Computed values

According to PET-OMat-S (machine-learned potential), BeZn4Se3Te2 (Imm2, no. 44) has a bulk modulus B0 of 52 GPa. According to MS2, K2Na2SSe (P4mm) has a median energy of optical transitions of 6.278 eV. According to rev-vdW-DF2, CaCl2 (calcium chloride) (R-3m, no. 166) has a mean atomic volume of 27.3 Å³ per atom. Experiment gives CaCl2 (Pnnm) a volume of 28.09 Å³/atom (diffraction). According to PBEsol, YNbN2 (R-3m, no. 166) has a θD^el of 659.7 K. At the HSE06 level, D0a NbNi3 (-1.6% equibiaxial strain in (010)) shows a mean atomic volume of 11.7 Å³ per atom. In the lab, unstrained NbNi3 (Pmmn) shows a volume of 12.44 Å³/atom (diffraction). At the PBEsol level, CdZn2SSe2 (I-4m2, no. 119) (constrained to the MgZn2SSe2 lattice) shows a calculated minimum direct band gap of 1.104 eV. According to PBEsol, IrAgCu3 (Cm) (+2.4% biaxial strain in the (001) plane) has a N(E) within ~0.2 eV of EF of 0.566 states/eV per atom, an E(ε) − E(0) of 16.86 meV/atom and a mean in-plane stress σ∥ (positive = tensile) of 7.990 GPa. At the r²SCAN+D3(BJ)-ATM level, InGa2BSb3P (Cm) (+2% biaxial strain in the (010) plane) (remark: doubtful) shows an E(ε) − E(0) of 7.200 meV/atom. At the SG4 level, K3SeO4H (P-43m) shows an orientationally averaged effective hole mass (harmonic average) of 2.003 m0, an arithmetic mean of the Voigt and Reuss shear moduli of 13.39 GPa, a polycrystalline Young's modulus (Hill) of 33.89 GPa, a stiffness matrix element C11 of 37.90 GPa and a stiffness matrix element C12 of 17.18 GPa. At the r2SCAN level, Ni3In (Pm-3m) (+1.2% uniaxial strain along [001]) shows a crystallographic density Dx of 9.519 g/cm³, an average nearest-neighbour interatomic distance of 2.604 angstrom, a shortest center-to-vertex distance in the In coordination polyhedron of 2.604 angstrom, a distance from In to its farthest first-shell neighbor of 2.625 angstrom and a mean transverse strain ε_trans of -0.452 %. According to PBEsol, BaPdAgGa (R3m, no. 160) has a wavenumber of the lowest-lying optical phonon at the Brillouin zone centre (negative if imaginary) of 56.34 1/cm, a phonon contribution to the basal-plane electrical resistivity at 300 K of 17.48 uOhm cm, a ρph(300 K) along c of 100.5 uOhm cm, a λ of 0.501 and an electronic mean free path at T = 300 K of 5.887 nm. At the HSE06 level, TeO2 (Fdd2) shows a unit-cell parameter b of 10.34 angstrom, a cell length c of 4.556 angstrom, a crystallographic density Dx of 5.452 g/cm³ and an average nearest-neighbour interatomic distance of 1.871 angstrom. Measurements on TeO2 (paratellurite, P41212) find a density of 6 g/cm³ (293 K). According to r2SCAN, AuInTe2 (I-42d, no. 122) has a wavenumber of the lowest-lying optical phonon at the Brillouin zone centre (negative if imaginary) of 15.77 1/cm. At the HSE06 level, Ag2ZnGeTe4 (I-4, no. 82) (+3.6% [100]/[001] shear strain) shows a calculated E_gap of 0.82 eV. According to PBEsol, Mg2ZnS3 (Cc, no. 9) has an ε(0) of 7.4. At the PET-OMAD-S (machine-learned potential) level, Ti3V3C4Si2 (P3m1, no. 156) shows an arithmetic mean of the Voigt and Reuss shear moduli of 137.7 GPa, a polycrystalline Young's modulus (Hill) of 336.1 GPa, a stiffness matrix element C11 of 348.6 GPa, a stiffness matrix element C12 of 109.9 GPa, a stiffness matrix element C13 of 133.7 GPa and a stiffness matrix element C33 of 354.3 GPa.